First-principles data

| Formula | Space group | System | experiment | Functional | Remark | Atomic volume [Å³/atom] |
|---|---|---|---|---|---|---|
| ScGa3O6 | Cm, monoclinic | (001) in-plane biaxial strain of +2.4% | - | GFN1-xTB (tight binding) | - | 10.7 |
| TaVC2 | P4/mmm, tetragonal | - | - | r2SCAN | - | 10.2 |
| WRe2 | P-3m1, trigonal | - | - | PBEsol | - | 15.0 |
| TaSi2CGe2 | P3m1, trigonal | - | - | PBEsol | doubtful: the cell's symmetry or starting geometry may have kept it from a lower structure | 15.4 |
| La2NiSiS6 | P4/mmm, tetragonal | at 5 GPa | - | PBEsol | - | 17.7 |
| Co2NiGe6 | P-3m1, trigonal | - | - | LDA | - | 14.3 |
| Pb3STe2 | I4/mmm | I4mm order | - | PET-OMat-S (machine-learned potential) | - | 32.8 |
| wurtzite ZnS | P63mc | +0.75% uniaxial strain along [0001] | unstrained ZnS (P63mc): volume 19.81 Å³/atom (diffraction) | PET-OMat-S+D3(BJ) (machine-learned potential) | - | 19.5 |
| Li2LuCl5 | I4/m, tetragonal | - | - | LDA | - | 21.3 |
| Li8ZrO6 | R-3, rhombohedral | at 9 GPa | - | rigid-ion Morse (force field) | - | 8.6 |
| Pt2CdCoO4 | P2/m, monoclinic | - | - | MACE-MPA-0 (machine-learned potential) | - | 12.4 |
| TaSiAs | P4/nmm, tetragonal | - | volume 16.03 Å³/atom (diffraction) | PBEsol | - | 15.8 |
| Zn5C2Te | P-62m, hexagonal | (0001) in-plane biaxial strain of -3% | - | PBE+D3 | - | 15.6 |
| KYAg10 | P6/mmm, hexagonal | +0.8% uniaxial deformation along [1-100] | - | PET-OMAD-S (machine-learned potential) | - | 20.3 |
| BiMnNi2O6 | R3, rhombohedral | - | - | PBE+U | - | 11.3 |
| BeZnSe2 | P3m1, trigonal | - | - | PBE+D3(BJ) | - | 19.6 |
| Cd3SnS2Te2 | P4/mmm, tetragonal | at 1 GPa | - | PBEsol | - | 24.2 |
| BAl3Sb2As2 | Amm2, orthorhombic | - | - | PBE+D4 | - | 23.2 |
| CsPt2Se3 | R-3m, rhombohedral | - | - | PBE | - | 30.0 |
| ScIn2GaN4 | P3m1, trigonal | - | - | PBE | - | 14.7 |
| TiRuIrAl | P4mm, tetragonal | +1% uniaxial deformation along [110] | - | PET-OMat-S (machine-learned potential) | - | 14.3 |
| PtAuNi2Si2 | P3m1, trigonal | (0001) in-plane biaxial strain of -0.5% | - | PET-OMAD-S (machine-learned potential) | - | 13.6 |
| MgCdGa2Al2O8 | Imm2, orthorhombic | +2% uniaxial deformation along [100] | - | CHGNet 0.3.0 (machine-learned potential) | - | 10.9 |
| SrPbSn2O6 | Amm2, orthorhombic | +3% uniaxial deformation along [010] | - | MACE-MPA-0 (machine-learned potential) | - | 14.2 |